DFT results

formula  symmetry  system  functional  remark  result  lab value
rock-salt GeSe  Fm-3m  -  PBEsol  -  volume per atom 21.5 A^3/atom  GeSe (Pnma): volume 22.91 Å³/atom (diffraction)
Sc2MnGa  P4/mmm, No. 123  -  r2SCAN  -  polycrystalline longitudinal sound velocity 5.311 km s⁻¹; polycrystalline transverse sound velocity 3.052 km s⁻¹; Debye temperature from elastic constants 377.9 K  -
Ni3S  C2/m  -  r2SCAN  -  volume per atom 11.7 A^3/atom  -
C4H10F4GeS2  P2_1/c, No. 14  pressurized to 3 GPa  MS0  doubtful  electron effective mass m* 2.80 m₀  -
Sb2S2Te  I4/mmm, No. 139  -  r2SCAN+D4  -  density of states within about 0.2 eV of the Fermi energy 0.263 states/eV per atom  -
PbAg2GeO4  I222, No. 23  -  HSE06  -  calculated bandgap energy 1.86 eV  -
Ti2NbAl5  I4/mmm, No. 139  -  RPA@r2SCAN  -  ΔHf -0.40 eV atom⁻¹  -
TaAlW2Mo2  I4/mmm, No. 139  -  PBEsol  -  density of states within about 0.4 eV of the Fermi energy 0.868 states/eV per atom  -
Ni3Cu  Pmm2  -  LDA  -  orbital magnetic moment μL of the most magnetic species 0.039 μB  -
MnCr2O8  P-3, No. 147  parallel spins  r2SCAN+rVV10  -  highest spin magnetic moment among all atomic sites 2.694 μB  -
Mn2Pd3Ni5  P4/mmm, No. 123  -  MACE-MPA-0 (machine-learned potential)  -  elastic stiffness constant C44 108.6 GPa; isotropic Poisson ratio (VRH) 0.364; polycrystalline longitudinal sound velocity 4.713 km s⁻¹; polycrystalline transverse sound velocity 2.181 km s⁻¹; Debye temperature from elastic constants 311.9 K  -
Nb3TiC2Ge2  P3m1, No. 156  -  rMS-RPBEl  -  density of states within about 0.2 eV of the Fermi energy 0.471 states/eV per atom  -
SiN2  Pa-3, No. 205  under biaxial strain of +2.4% in the (001) plane, other dimensions fixed  optB86b-vdW  doubtful  orientationally averaged effective hole mass (harmonic average) 0.728 m₀  -
As2SSe2  C2/m  -  rMS-RPBEl  doubtful  E_onset (α = 10 μm⁻¹) 1.215 eV  -
Sr2CaLaNi8  R3m, No. 160  pressurized to 4 GPa  r2SCAN  -  volume per atom 15.5 A^3/atom  -
CSe2  P42/mnm  -  HSE06  doubtful: it includes the strain energy of another functional's geometry  energy relative to the Pnma phase 7.52 meV/atom  -
HfPdSi  Pnma  +1.5% biaxial strain in the (001) plane  PBEsol  -  strain energy per atom 6.998 meV/atom; average in-plane normal stress (+ tensile, − compressive) 4.726 GPa  -
ZrNi4Zn2Ge  P4/mmm, No. 123  -  r2SCAN  -  ρ 8.504 g/cm^3; mean nearest-neighbor separation 2.519 Å; cell parameter a 4.161 Å; length of lattice vector c 5.971 Å; mean Zr-site bond distance (CN = 14) 2.783 Å  -
CaHfN2  R-3m, No. 166  atomic ordering with R-3m symmetry  r2SCAN  -  volume per atom 13.0 A^3/atom  -
Ca2MnI6  P-31m  at 1 GPa  rev-vdW-DF2  -  volume per atom 35.7 A^3/atom  -
Ca2LaPt2PdGe3  Amm2, No. 38  -  LDA  doubtful: it includes the strain energy of another functional's geometry  ΔHf -0.88 eV atom⁻¹  -
BeZn3Se4  P-43m  -  r2SCAN  -  electron effective mass m* 0.16 m₀  -
MgHgSi2P4  I-4, No. 82  -  HISS  -  calculated bandgap energy 2.44 eV  -
LiAgCrO4  I-4, No. 82  with the lattice vectors of LiAgMoO4  MACE-MPA-0 (machine-learned potential)  -  elastic stiffness constant C44 15.94 GPa; isotropic Poisson ratio (VRH) 0.277; polycrystalline longitudinal sound velocity 3.377 km s⁻¹; polycrystalline transverse sound velocity 1.874 km s⁻¹; Debye temperature from elastic constants 242.1 K  -
LuSF  R-3m, No. 166  [0001], [11-20] shear strain component = +1.12%  PBEsol  doubtful  electron effective mass m* 0.52 m₀  -
WCo3Si4  R3  -  GFN1-xTB (tight binding)  without LO-TO splitting  highest phonon wavenumber at q = 0 (without LO–TO splitting) 425 cm⁻¹  -
SnGeO2  P4/nmm, No. 129  -  rev-vdW-DF2  -  calculated bandgap energy 0.49 eV  -
VCl3  -  2D sheet, with the lattice vectors of TiCl3  r2SCAN  -  mean nearest-neighbor separation 2.398 Å; distance between the outermost atomic planes 2.656 Å; mean V-site bond distance (CN = 6) 2.398 Å  -
ZrAgZn  P-62m  -  BEEF-vdW  -  volume per atom 19.0 A^3/atom  -
Cu2BiAlSe4  I-42m, No. 121  -  SevenNet-0 (machine-learned potential)  -  ΔHf -0.42 eV atom⁻¹  -
Mg6SnO8  Fm-3m, No. 225  under biaxial strain of +1.5% in the (001) plane, other dimensions fixed  HSE06  -  mean nearest-neighbor separation 2.091 Å; shortest Mg–neighbor distance in the first coordination shell 2.132 Å; longest Mg–X distance (X = first-shell neighbor) 2.167 Å  -
RhAu3Cu4  I4/mmm, No. 139  -  MACE-MPA-0 (machine-learned potential)  without LO-TO splitting  highest phonon wavenumber at q = 0 (without LO–TO splitting) 200 cm⁻¹  -